DFT results

Task: estimate the PBE+D3(BJ) result for 2H-PbI2 [P-3m1] (-2.25% biaxial strain in the (0001) plane, other dimensions held).
Answer: static dielectric constant ε_0 15.6
Experiment gives unstrained PbI2 (P-3m1) a static permittivity of 20.8.

Task: estimate the r²SCAN result for c-boron nitride (+2.4% strain along [110], no Poisson relaxation).
Answer: static dielectric constant ε_0 7.1
Measurements on unstrained BN (F-43m) find a static permittivity of 7.1 (300 K, infrared reflectivity).

Q: What does PBE+D4 give for LiKSe [P4/nmm] (+1.6% strain along [100], no Poisson relaxation)?
A: The static dielectric constant ε_0 is 8.6.

Q: What does PBE give for magnesium monoxide [Fm-3m] (+3% (001) biaxial strain)?
A: The static dielectric constant ε_0 is 14.3.
Measurements on unstrained MgO (Fm-3m) find a static permittivity of 9.6 (298 K).

Task: estimate the PBEsol result for hexagonal lanthanum sesquioxide.
Answer: static dielectric constant ε_0 26.2
When it is measured, the static permittivity is 30 (approximate).

Task: estimate the PBEsol result for ordered Hf0.5Zr0.5NF [P-4m2] (+2% strain applied along the [110] axis).
Answer: static dielectric constant ε_0 33.7

Task: estimate the PBE+D3(BJ) result for antimony(III) oxide fluoride [P21/c].
Answer: static dielectric constant ε_0 33.8

Q: What does PBE give for ordered Mg0.5Zn0.5Se [P3m1]?
A: The static dielectric constant ε_0 is 9.1.